Simulation summary

OFR2 predicts that SrGe2Te3 (space group P-3m1, #164) has a mean electron mass of 0.22 electron masses.
r²SCAN gives V4Mo3Mn (space group P4/mmm, #123) a reflectance at 589 nm of 60.07 %, a refractive index at 589 nm of 3.812, an extinction coefficient at 589 nm of 3.877, a refractive index at 193 nm of 0.736 and an extinction coefficient at 193 nm of 2.833.
r²SCAN gives Ru8Si (space group I4/mmm, #139) a density of states within about 0.2 eV of the Fermi level of 0.885 states/eV per atom, a shear modulus (Hill average) of 144.9 GPa, a Young's modulus (Hill average) of 375.1 GPa, an elastic constant C11 of 488.1 GPa, an elastic constant C12 of 217.1 GPa and an elastic constant C13 of 208.4 GPa.
GGA-PBEsol predicts that Ta3NbW2C3 (space group P3m1) has an energy of formation of -0.5 eV per atom.
HSE gives CsAgAu2Se2 (space group C2/m, #12) ((001) plane strained biaxially by +0.8%) a calculated band gap of 2.6 eV.
SevenNet-l3i5 (machine-learned potential) predicts that LaSiNbO6 (space group P-31c, #163) has an elastic constant C44 of 54.36 GPa, a Poisson's ratio (Hill average) of 0.329, a longitudinal speed of sound in a polycrystal of 6.738 km/s, a transverse speed of sound in a polycrystal of 3.402 km/s and an elastic Debye temperature of 483.9 K.
r²SCAN+D3(BJ) predicts that HfSn2S4Se2 (space group P-3m1) has an energy of formation of -1.0 eV per atom.
SevenNet-l3i5 (machine-learned potential) gives TiCo4Pt (space group F-43m) (-0.5% biaxial strain in the (111) plane) an energy relative to the unstrained cell of 0.509 meV/atom and a mean in-plane stress, positive in tension of -1.347 GPa.
r²SCAN predicts that NbVO5 (space group Cc, #9) has a volume of 11 Å³ per atom.
PBEsol+SOC predicts that MnNiAl2 (space group P4/mmm) has a calculated band gap of 0.0 eV.
AM05 predicts that SiGe (space group I-4m2, #119) (remark: doubtful: it includes the strain energy of another functional's geometry) has an energy of formation of 0.2 eV per atom.
HSE gives MnFe4Co2Pd (space group P4/mmm, #123) a calculated band gap of 0.0 eV.
PBEsol+SOC gives Ce2Zn17 (space group R-3m) a net moment of 0.1 μB per atom.
r²SCAN gives stannite Cu2ZnSiS4 (space group I-42m, #121) (biaxially strained by +1.6% in the (110) plane, cell otherwise fixed) a median energy of the optical transitions of 5.988 eV, an energy relative to the unstrained cell of 5.330 meV/atom and a mean in-plane stress, positive in tension of 3.047 GPa.
HSE06+D3 predicts that Al6Te2Se3S (space group P3m1) (+2% biaxial strain in the (0001) plane) has a calculated smallest direct gap of 2.097 eV, a hole mass (harmonic mean over directions) of 0.563 m_e, an energy relative to the unstrained cell of 6.797 meV/atom and a mean in-plane stress, positive in tension of 2.027 GPa.
r²SCAN predicts that Ba2ScS4 (space group I4/mmm, #139) has a density of 3.843 g/cm³, a mean distance to the nearest neighbour of 2.688 Å, a lattice constant a of 4.952 Å, a lattice constant c of 15.78 Å and a mean distance from the S site to its first shell of neighbours of 2.517 Å.
HSE predicts that Mn2AlGaGe2 (space group Imma, #74) (ferromagnetic) has a density of states within about 0.4 eV of the Fermi level of 0.313 states/eV per atom, a spin polarisation near the Fermi level of -29.60 % and a largest spin moment on one atom of 3.322 μB.
HSE gives alpha-AgGaO2 (space group R-3m, #166) (-0.8% uniaxial deformation along [0001]) a mean transverse strain of 0.183 %.
HSE predicts that SrHOF (space group P63mc) has a lattice constant a of 4.068 Å, a lattice constant c of 7.671 Å, a density of 3.734 g/cm³, a mean distance to the nearest neighbour of 1.727 Å, a shortest distance from Sr to its first shell of neighbours of 2.466 Å and a longest distance from Sr to its first shell of neighbours of 3.166 Å.
r²SCAN gives InSbS2 (space group R3m, #160) ((0001) plane strained biaxially by +0.75%) a calculated band gap of 0.7 eV.
r²SCAN predicts that YGe3 (space group Cmcm, #63) (8 GPa) has a volume of 19 Å³ per atom.
r²SCAN predicts that K2PbSnGeTe4 (space group Cm, #8) has a volume of 35 Å³ per atom.
SCAN+rVV10 predicts that CaLaAuCu (space group F-43m) has a volume of 24 Å³ per atom.
GGA-PBEsol gives SrNa2SiTe4 (space group I222, #23) (remark: without LO-TO splitting) a top optical phonon of 343 cm⁻¹.
GGA-PBEsol predicts that Zr6CO2 (space group P-31m, #162) has a volume of 16 Å³ per atom.
HISS predicts that AuCu3-type UIn3 (remark: not the ground state) has a volume of 25 Å³ per atom. As measured, it has a volume of 24.35 Å³/atom (diffraction).
MACE-MPA-0 (machine-learned potential) gives VHf2SSe5 (space group Cm, #8) (remark: doubtful: it includes the strain energy of another functional's geometry) an energy of formation of -1.1 eV per atom.
GGA-PBEsol gives Pd2Ga3 (space group P63/mmc, #194) an energy of formation of -0.5 eV per atom.
HSE predicts that Rb2K2ZnP2 (space group R-3m, #166) (+3.6% uniaxial deformation along [1-100]) has a lattice constant c of 26.02 Å, a density of 2.383 g/cm³, a mean distance to the nearest neighbour of 2.860 Å, a shortest distance from Zn to its first shell of neighbours of 2.216 Å, a longest distance from Zn to its first shell of neighbours of 2.216 Å and a mean transverse strain of -0.786 %.
r²SCAN gives Hf3ZnO (space group Cmcm) (on the lattice of Hf3NiO) a calculated band gap of 0.0 eV.
HSE06+BSE predicts that BaCa3O4 (space group Cmmm, #65) (6 GPa) has a refractive index at 589 nm with excitons of 2.020.
HSE gives MgCd2SSe2 (space group Imm2, #44) a lattice constant a of 4.237 Å, a lattice constant b of 4.250 Å, a lattice constant c of 17.87 Å, a density of 4.532 g/cm³ and a mean distance to the nearest neighbour of 2.565 Å.